Simulation summary

crystal & space group & case & functional & remark & result & measured \\
\hline
monoclinic Ga6Pt3Sr & P2_1/m & - & r2SCAN & - & highest vibration at Γ, without the longitudinal shift 254 cm⁻¹; lowest optical vibration 30 cm⁻¹; frequency of Sr in step with its own copies 108 cm⁻¹ & - \\
hexagonal HfSc3N4 & P6_3/mmc & - & r2SCAN & - & density 6.72 g/cm³; energy above competing phases 74 meV/atom; states at Fermi level 0.26 per eV per atom & - \\
Ge13Te10S3 & R3 & - & r²SCAN+rVV10 & - & density 5.69 g/cm³; energy above competing phases 61 meV/atom; cohesive energy 3.41 eV/atom & - \\
cubic Al3Hf3C & Fd-3m & - & r2SCAN & - & bulk modulus 144 GPa & - \\
hexagonal Ni3As2Se & P6_3/mmc & - & r2SCAN & - & density 7.74 g/cm³; energy above competing phases 47 meV/atom; cohesive energy 3.98 eV/atom; states at Fermi level 0.68 per eV per atom & - \\
tetragonal InPSe2S2 & P-4 & - & r²SCAN+rVV10 & - & net magnetic moment 0.00 μB/atom & - \\
Ba3GeO & Pm-3m & temperature: 300, bands: hse06, doping: 20 & r²SCAN's bands fitted to HSE06's (with spin-orbit coupling) & - & band gap of the bands used, in HSE06 with spin-orbit coupling, negative for an overlap -0.06 eV & - \\
orthorhombic AlWB & Cmcm & - & Meep, on r²SCAN & - & contrast of the mask's dense lines 93.1 %; mask's difference in best focus between two pitches 5.9 nm & - \\
SrPd2Al2 & I4/mmm & (105) surface & r2SCAN & - & work function 3.25 eV & - \\
Cs2RbKHf2Mo2N8 & P21 & (111) surface & r2SCAN & may be polar & surface energy 1.10 J/m2 & - \\
monoclinic SnCs2Si3As6 & C2/c & - & HSE06 & - & theoretical band gap 1.15 eV & - \\
hexagonal TiHfScB6 & P-6m2 & - & r²SCAN+rVV10 & - & net magnetic moment 0.00 μB/atom & - \\
tetragonal Ti2Bi2O7 & I-42d & - & r2SCAN & - & density 7.36 g/cm³; energy above competing phases 25 meV/atom; cohesive energy 5.48 eV/atom & - \\
monoclinic Ti4La2O11 & P2_1 & - & r2SCAN & - & bulk modulus 171 GPa & - \\
orthorhombic TaLiK2Se2S2 & Fmm2 & - & r²SCAN+rVV10 & - & static dielectric constant 7.6 & - \\
monoclinic Ge4SiO4TeSe5 & C2 & - & HSE06 & - & theoretical least direct gap 2.82 eV & - \\
tetragonal ZnLa2O2 & I4/mmm & - & r2SCAN & - & least plasma energy over polarisations 1.61 eV; ratio of the second-greatest to the greatest of the three principal plasma energies 1; share of sunlight that a flat surface absorbs 60 %; transmittance of daylight through a film 10 nm thick 71 %; plasmonic quality −ε1/ε2 at 633 nm 0.00; reflectance at 633 nm 21 % & - \\
tetragonal Al2Os2RuGe3 & P-4n2 & - & r2SCAN & - & net magnetic moment 0.00 μB/atom & - \\
triclinic Mo4La3O12 & P1 & - & r²SCAN+U & - & formation energy -2.74 eV/atom & - \\
orthorhombic Al3BeAs3Te & Pmn2_1 & - & HSEsol & - & formation energy -0.54 eV/atom & - \\
GeAs2S & Pmn21 & - & r²SCAN+rVV10 with independent particles and HSE06's gap, at long wavelengths & - & long-wave birefringence by independent particles 0.263; long-wave refractive index by independent particles 3.54 & - \\
tetragonal In4Nb5Ca & P4/mmm & spin-orbit: if heavy & linear response in r²SCAN & - & electron-phonon coupling λ 0.74 & - \\
hexagonal ScC & P-62m & - & linear response in r²SCAN & - & electron-phonon coupling λ 0.36 & - \\
CaFe2O4-type La2BaO4 & - & - & SCAN & - & density 6.38 g/cm³ & - \\
monoclinic V2Ca3O8 & C2/m & - & GW (G0W0 from r²SCAN) & - & theoretical band gap 6.03 eV & V2Ca3O8 (R3c): band gap 3.55 eV (powder, UV-vis diffuse reflectance) \\
tetragonal PtCo4 & I4/m & - & r2SCAN & - & net magnetic moment 1.61 μB/atom & - \\
rhombohedral NOF3 & R3m & - & BSE on r²SCAN & - & linear dichroism of the O K edge 7.12 Mb; depth of the O K edge's first peak under the conduction band by the Bethe-Salpeter equation 5.3 eV & - \\
rhombohedral ScGe2SbTe6 & R3 & temperature: 600, bands: hse06, carriers: electrons, doping: 19 & phonons at Γ and the response to a field (r²SCAN+rVV10) & - & static permittivity, as AMSET was given it 20.9; polar phonon's effective energy 17 meV & - \\
rhombohedral Hf4KN5 & R-3m & - & r2SCAN & - & bulk modulus 179 GPa & - \\
orthorhombic Be5Si2N6 & Pmm2 & - & r2SCAN & - & volume 7.7 Å³/atom & - \\
Mg4Ta3Au5 & P4/mmm & spin-orbit: if heavy & the Boltzmann equation for a metal (on r²SCAN's electron-phonon coupling, with PBEsol's spin-orbit correction) & - & phonon-limited resistivity at 300 K in r2SCAN, with any correction for spin-orbit coupling 23.02 μΩ cm; phonon-limited resistivity at 300 K along the best direction 16.94 μΩ cm; ratio of the highest to the lowest resistivity by direction 4.82; mean free path of electrons at 300 K in r2SCAN, with any correction for spin-orbit coupling 6.5 nm; Drude lifetime of the electrons at 300 K in r2SCAN, with any correction for spin-orbit coupling 8.1 fs; resistivity at 300 K of a square wire 8 nm wide in r2SCAN, with any correction for spin-orbit coupling 25.3 μΩ cm & - \\
rhombohedral AcNaS2 & R-3m & - & r²SCAN+rVV10 & - & volume 26.9 Å³/atom & - \\